First-principles data

LDA gives the (0 1 0) facet of monoclinic Fe-Co-Ni compound Fe2CoNi in #8 (5.0 Å thin film) a magnetic moment of 1.96 μ_B/atom.
PBEsol gives neutral antisite Al on the As sublattice in hexagonal AlTi4C2As in #187 (32-atom host supercell, chemical potentials taken from the elemental phases) a defect formation energy of 0.96 eV.
LDA gives a (110)-cut slab of indium arsenide (InAs) (approximately 13 Å thick, with Sb on the outermost As sites) an EA of 4.43 eV.
LDA predicts that the (0 0 1) facet of scheelite-type HfGeO4 (7.9 Å thin film) (remark: doubtful: it includes the strain energy of another functional's geometry) has a surface formation energy of 1.55 J/m².
GFN1-xTB (tight binding) gives orthorhombic niobium molybdenum sulfide (NbMoS4) in #31 an average volume per atom of 16.8 Å³/atom.
PBEsol predicts that a (101)-cut slab of GeO2 (approximately 7 Å thick, with S on the outermost O sites) has an average nearest-neighbour interatomic distance of 1.948 Å, an out-of-plane distance between the outermost atoms of 7.549 Å and a nearest-neighbour distance from a substitution site to the rest of the slab of 2.207 Å.
SevenNet-l3i5+D3(BJ) (machine-learned potential) gives Ga3AlSb4 in Cm an average volume per atom of 28.1 Å³/atom.
PBEsol predicts that the (1 1 0) facet of double perovskite TaYBa2O6 in #225 (8.9 Å thin film) has an EA of 3.00 eV.
PBEsol predicts that the (0 0 1) facet of orthorhombic Au-In compound AuIn4 in #68 (12.8 Å thin film) has a DOS within ~0.2 eV of EF of 0.456 states/eV per atom.
r²SCAN gives monoclinic platinum palladium silicide (Pt5PdSi3) in #5 (remark: doubtful: it includes the strain energy of another functional's geometry) an enthalpy of formation of -0.75 eV/atom.
Measurements on Ti4AlN3 (P63/mmc) find a = 2.99, c = 23.37 Å. PBEsol predicts that hexagonal titanium aluminum nitride (Ti4AlN3) in #194 has a lattice constant a of 2.964 Å and a cell parameter along the c axis of 23.24 Å.
optB88-vdW gives monoclinic zirconium titanium oxide (ZrTi3O8) in #12 an average volume per atom of 11.2 Å³/atom.
PBE+D3(BJ) gives orthorhombic indium gallium nitride (InGa2N3) in #36 a computed minimum direct energy gap of 1.058 eV.
r²SCAN gives hexagonal aluminum indium oxide (AlInO3) in #194 a computed band gap Eg of 3.04 eV.
r²SCAN+D4 gives trigonal Bi3Te2Se in #156 (remark: doubtful: it includes the strain energy of another functional's geometry) an enthalpy of formation of -0.27 eV/atom.
PBE0@PBE gives alumotantite (TaAlO4) a computed minimum direct energy gap of 6.035 eV.
PBEsol predicts that vanadium replacing Cr in tetragonal chromium silicide (CrSi2) in #139 (1/9 substitution) has a ΔE_sub of -0.08 eV.
PBE gives a two-dimensional (2D) nanosheet of tungsten molybdenum telluride (WMoTe4) a workfunction of 4.46 eV.
r²SCAN gives CdGePAs in R3m an enthalpy of formation of 0.04 eV/atom.
As measured, ZnS (8-layer polytype, P63mc) has a volume of 19.71 Å³/atom (diffraction). Stillinger-Weber (force field) gives 6H-ZnS an average volume per atom of 19.8 Å³/atom.
SevenNet-0 (machine-learned potential) predicts that the (1 1 0) facet of tetragonal scandium aluminum nitride (Sc3Al2N5) in #139 (8.7 Å thin film) has a surface formation energy of 0.85 J/m².
r²SCAN gives a neutral O vacancy (next to 1 Ta and 1 Ti) in Ba3TaTi2O9 in P-3m1 (30-atom cell) a DOS within ~0.4 eV of EF of 0.295 states/eV per atom.
PBEsol gives orthorhombic titanium tantalum niobium oxide (TiTa2NbO8) in #44 a lattice constant a of 6.768 Å, a lattice constant b of 6.853 Å, a cell parameter along the c axis of 5.889 Å, a ρ of 7.669 g/cm^3, an average nearest-neighbour interatomic distance of 2.000 Å and a shortest interatomic distance d_min of 1.981 Å.
LDA gives HfZrGe2O8 in P422 (remark: doubtful) a me* of 1.20 m₀.